DFT results

crystal  space group  system  method  remark  result  expt.
MgZn3STe3  Amm2  +1% uniaxial strain along [100]  BLYP  doubtful: the differences between the cells may be largely numerical noise or rounding  electron effective mass m* 0.11 m₀  -
Cs4BiSbO5  Cm  -  HSE06+BSE  -  median optical transition energy 6.971 eV  -
In6AlP7  R3m  -  PET-OMAD-S (machine-learned potential)  -  wavenumber of the lowest-lying optical phonon at the Brillouin zone centre (negative if imaginary) 30.56 cm⁻¹  -
wurtzite AlN  P63mc  -  TM  -  V/N 10.4 Å^3/atom  volume = 10.43 Å³/atom (diffraction)